Calculations on tetragonal CsInCl$_{3}$ (I4/m, #87) with r²SCAN+rVV10 yield an energy required to separate the solid into free neutral atoms of 3.27 eV/atom.

With vdW-DF3-opt2, we obtain for L21 Co$_{2}$MnSi a volume per atom of 10.9 Å^3/atom. In the lab, it shows a volume of 11.09 Å³/atom (diffraction).